## HfZr$_{5}$GaSb$_{2}$ in No. 38, -1% biaxial strain in the (001) plane
HSE06 hybrid DFT results
computed band gap: 0.00 eV

## Sn$_{5}$S$_{3}$Se$_{6}$Te in No. 156, on the lattice of Pt5S3Se6Te
HSE06 hybrid DFT results
computed band gap: 0.00 eV

## Hf$_{2}$FeN in No. 194, on the lattice of Hf2GaN
HSE06 hybrid DFT results
computed band gap: 0.00 eV

## Sb$_{4}$As$_{2}$TeS$_{3}$ in No. 8, +0.8% uniaxial strain along [010]
rev-vdW-DF2 results
computed band gap: 0.00 eV

## CuAg$_{3}$V$_{4}$O$_{12}$ in No. 71, -3% biaxial strain in the (001) plane
DFT (PBEsol) results
computed band gap: 0.00 eV

## BaMgSn2O6 in R3
DD-RSH-CAM results
computed band gap: 4.94 eV

## PtSe$_{5}$SF$_{2}$ in No. 1, on the lattice of NiSe5SF2
GW (G0W0@r²SCAN) results
computed band gap: 2.10 eV

## C$_{24}$H$_{22}$N$_{2}$O$_{4}$ in No. 2
r²SCAN+D3(BJ) results
computed band gap: 1.83 eV

## WAlO4 in Cmmm, -1.5% uniaxial strain along [010]
HSE06 hybrid DFT results
computed band gap: 0.00 eV

## Al$_{2}$F$_{3}$ in No. 12, on the lattice of In2F3
GW (G0W0@r²SCAN) results
computed band gap: 1.12 eV

## Ti$_{2}$Co in No. 139
LDA (VWN) results
computed band gap: 0.00 eV
experiment: Ti2Co (Fd-3m): band gap 0 eV (a metal, no gap)

## La$_{5}$Sn$_{2}$O$_{12}$ in No. 12
HSE06 hybrid DFT results
computed band gap: 0.00 eV

## Sn$_{3}$Si$_{5}$C$_{8}$ in No. 156, on the lattice of Ge3Si5C8
OFR2 results
computed band gap: 0.00 eV

## Cu3N in Pm-3m, +5.4% shear strain between [001] and [110]
HSE06 hybrid DFT results
computed band gap: 0.81 eV
experiment: unstrained Cu3N (anti-ReO3, Pm-3m): optical gap 1.92 eV (UV-vis absorption)

## ZnInPO in No. 26, -2.25% uniaxial strain along [100], other dimensions held
HSE06 hybrid DFT results
remark: doubtful
computed band gap: 0.38 eV

## Sn$_{4}$Pb$_{2}$STe$_{5}$ in No. 156, +3% uniaxial strain along [11-20]
PBE0 results
remark: doubtful: the cells may differ in a second way, such as a distortion that only some of them made, so their differences needn't come from the stated change
computed band gap: 0.99 eV